Simulation summary

formula; space group; system; functional; remark; computed energy band gap [eV]; expt.
ScPdAg; Fmm2; -; HSEsol; -; 0.00; -
ZnTiN2 (zinc titanium nitride); P3m1; -; B1WC; -; 2.16; -
ordered ZnS0.5Se0.5; I-42d; biaxially strained by +0.5% in the (110) plane; LDA; -; 1.35; -
B2AsP; R3m; 2/2 superlattice; GFN1-xTB (tight binding); -; 1.65; -
LaAuInGe2; I-4m2; keeping the LaAuAgGe2 lattice; GGA-PBEsol; -; 0.00; -
Y2O2Se (yttrium oxyselenide); P-3m1; -; WC; -; 2.05; -
CsYS2; R-3m; -; DD-r²SCANH; -; 3.72; -
ilmenite-type calcium tin oxide; -; ε_[11-20] = -1%, uniaxial; GGA-PBEsol; -; 3.10; unstrained CaSnO3 (R-3): band gap = 4.4 eV (powder, optical absorption)
3C-silicon carbide; F-43m; -; HSE; -; 2.25; band gap = 2.4 eV (cubic 3C zincblende)
CsNaLa2O4; P-6m2; -; GGA-PBEsol; -; 3.09; -
Ga2O3; Pbcn; +2% biaxial strain in the (100) plane; DD-r²SCANH; -; 5.10; unstrained Ga2O3 (C2/m): band gap = 4.85 eV (300 K)
Ba2RuInO6; Fm-3m; biaxially strained by +0.5% in the (111) plane; B1WC; not the ground state; 2.07; -
Mg3Cd2ZnSe6; P3m1; -; HISS; -; 2.51; -
S (sulphur); P3221; -; HSE06+D3; doubtful: the cells may differ in a second way, such as a distortion that only some of them made, so their differences needn't come from the stated change; 3.47; S (Fddd): band gap = 2.5 eV
TiGe3C4; P3m1; keeping the TiSi3C4 lattice; LC-ωPBE; -; 5.74; -
Na2Li2SrP2; R-3m; -; LDA; -; 1.03; -